Computed values

We ran SevenNet-0 (machine-learned potential) on Ba2LiGaO4 in P4/mmm and found that its elastic constant C44 is 21.39 GPa, its Poisson's ratio (Hill average) is 0.308, its longitudinal speed of sound in a polycrystal is 4.768 km/s, its transverse speed of sound in a polycrystal is 2.510 km/s and its elastic Debye temperature is 328.2 K. When ordered Sn$_{0.25}$Ge$_{0.25}$Si$_{0.5}$O$_2$ in Cmm2 is calculated with HSE06@PBE, the computed band gap is 4.47 eV. When karrooite (MgTi$_2$O$_5$) ((100) in-plane biaxial strain of -1%) is calculated with GFN1-xTB (tight binding), the volume is 9.8 Å³/atom. In the lab, unstrained MgTi2O5 (Cmcm) shows a volume of 11.37 Å³/atom (diffraction). When TeMoO$_6$ in P4/mmm (external pressure of 3 GPa) is calculated with GGA-PBEsol, the volume is 13.5 Å³/atom. When Nb$_3$Si in Pm-3n (lattice fixed to that of Mo$_3$Si) is calculated with GGA-PBEsol, the density of states at the Fermi level is 1.116 states/eV per atom. We ran GGA-PBEsol on CdSiO$_2$ in P-6m2 and found that its density of states within about 0.2 eV of the Fermi level is 0.055 states/eV per atom. We ran GW (G0W0 from PBE) on Pb2Bi2Se5 in P-3m1 and found that its computed smallest direct gap is 0.596 eV. We ran GGA-PBE on LiGaSSe in I2$_1$2$_1$2$_1$ and found that its hole mass (harmonic mean over directions) is 0.515 m_e, its shear modulus (Hill average) is 19.68 GPa, its Young's modulus (Hill average) is 50.78 GPa, its Poisson's ratio (Hill average) is 0.290 and its longitudinal speed of sound in a polycrystal is 4.377 km/s.